Calculated properties

formula & symmetry & case & theory & remark & result & experiment \\
\hline
YScO3 & P3m1 & - & DFT-LDA & - & calculated electronic band gap 3.55 eV & YScO3 (amorphous): band gap 6.0 eV (film) \\
BaSrZrSnO$_6$ & F$\bar{4}$3m & - & DFT (PBEsol) & doubtful & hole effective mass (harmonic mean over directions) 1.170 m_0 & - \\
Ge3N4 & I-43d & - & DFT-LDA & - & average volume per atom 11.2 Å³ per atom & - \\
θ-TaN & P-6m2 & +1.5% biaxial strain in the (0001) plane & DFT (PBEsol) & - & (0001) out-of-plane strain -0.538 % & - \\
Sc$_2$GaAlO$_6$ & P$\bar{6}$m2 & under 16 GPa & DFT-LDA & - & average volume per atom 9.7 Å³ per atom & - \\
Ba2AgSb & Fm-3m & -0.5% biaxial strain in the (110) plane & DFT (PBE) & - & strain energy 0.383 meV/atom; half-trace of the in-plane stress tensor (compression negative) -0.293 GPa & - \\
SiO$_2$ (silicon dioxide) & P6$_3$22 & under 6 GPa & non-SCC DFTB (tight binding) & - & average volume per atom 13.0 Å³ per atom & SiO2 (P3221) at ambient pressure: volume 12.55 Å³/atom (diffraction) \\
LaCuOS (lanthanum copper oxysulfide) & P4/nmm & - & DFT (PBEsol) & - & average volume per atom 16.2 Å³ per atom & volume 17.00 Å³/atom (diffraction) \\
Cu3Al & P-3m1 & at 2 GPa & DFT (PBE) & - & DOS within ~0.2 eV of E$_F$ 0.279 states/eV per atom; mean carrier speed at the Fermi energy 7.574 10⁵ m/s & - \\
NbAs$_2$ (niobium diarsenide) & Pa$\bar{3}$ & - & DFT (PBEsol) & - & ρ 6.472 g/cm³; mean nearest-neighbour distance 2.572 Å; lattice constant a 6.292 Å; minimum distance from Nb to any other atom 2.626 Å & NbAs2 (monoclinic, C2/m): density 7.41 g/cm³ \\
GaNi$_2$Al & Fm$\bar{3}$m & - & DFT (r2SCAN) & - & DOS within ~0.2 eV of E$_F$ 0.407 states/eV per atom; mean carrier speed at the Fermi energy 7.420 10⁵ m/s & - \\
Al3PSb2 & I4/mmm & - & PET-OMAD-S (machine-learned potential) & - & average volume per atom 20.8 Å³ per atom & - \\
In$_3$GaSe$_4$ & P3m1 & - & r2SCAN+D3(BJ) & - & lowest optical phonon frequency at Γ (imaginary shown as negative) 18.44 cm^-1 & - \\
Al2PAs & P3m1 & at 0.5 GPa & GW (G₀W₀@PBEsol) & - & calculated electronic band gap 2.25 eV & - \\
AgAu$_4$Pd & P$\bar{6}$m2 & under 12 GPa & DFT (PBEsol) & - & lattice constant a 4.518 Å; length of lattice vector c 5.414 Å; ρ 17.39 g/cm³; mean nearest-neighbour distance 2.638 Å; min. Pd–1NN distance 2.609 Å; largest Pd–ligand distance in the first coordination shell 2.936 Å & - \\
B2 BeCo & - & - & DFT (r2SCAN) & - & DOS within ~0.2 eV of E$_F$ 0.886 states/eV per atom; mean carrier speed at the Fermi energy 3.632 10⁵ m/s; spin polarisation of the electronic states near the Fermi level -65.54 %; maximum atom-resolved spin moment 0.555 μB & - \\